| formula | space group | case | functional | remark | result | experiment |
|---|---|---|---|---|---|---|
| Li3TaS3Te | R3m | - | hybrid DFT (HSE06) | - | calculated band gap Eg 3.51 eV | - |
| HfZrTi2Mn2Ru2 | P-4m2 | - | DFT (PBEsol) | - | net magnetization 0.08 μ_B/atom | - |
| Ba3RhC3N3 | P63/m | at 4 GPa | hybrid DFT (HSE06) | - | calculated band gap Eg 1.02 eV | - |
| Mg1 Pd6 Ta1 | No. 123 | - | DFT (PBEsol) | - | V/N 14.9 Å³/atom | - |
| Cd2Ge3O8 | C2/m | - | DFT-LDA | - | ΔEf -1.90 eV atom⁻¹ | - |
| Ba1 Ca1 Nb1 O6 Sc1 | No. 146 | constrained to the BaSrScNbO₆ lattice | revTPSS | - | conduction-band effective mass 1.13 m0 | - |
| Ca2 O8 Ru3 | No. 12 | - | MACE-MPA-0 (machine-learned potential) | - | V/N 12.8 Å³/atom | - |
| silver phosphate | No. 215 | - | optPBE-vdW | - | V/N 14.9 Å³/atom | Ag3PO4 (P-43n): volume 13.68 Å³/atom (diffraction) |
| H1 Na1 Te1 | No. 11 | - | DFT (PBEsol) | doubtful | harmonic mean of the directional hole effective masses 0.593 m0 | - |
| Mo5 V3 | No. 65 | - | DFT (r2SCAN) | doubtful: two programs disagree under PBEsol | refractive index at 589 nm 3.679; absorption index k at 589 nm 3.925; absorption index k at 193 nm 3.016 | - |
| C₁₄H₁₄I₆Sn | No. 9 | - | DFT (r2SCAN) | - | V/N 17.4 Å³/atom | volume 16.88 Å³/atom (300 K, diffraction) |
| Cu1 Ru5 W2 | No. 38 | - | DFT (PBEsol) | - | lowest optical phonon frequency at Γ (imaginary shown as negative) 99.98 1/cm | - |
| Hg1 N2 Sn1 | No. 122 | - | MACE-MPA-0 (machine-learned potential) | without LO-TO splitting | top zone-centre optical mode 600 1/cm | - |
| Al1 Fe1 Ni5 | No. 123 | - | DFT (r2SCAN) | not the ground state | net magnetization 0.11 μ_B/atom | - |
| Ba2LaNbO6 | C2/m | +3% uniaxial strain along [010], other dimensions held | hybrid DFT (HSE06) | - | calculated band gap Eg 4.55 eV | - |
| Pb1 Sr1 Te2 | No. 123 | - | PET-OMAD-S (machine-learned potential) | - | bulk modulus 38 GPa | - |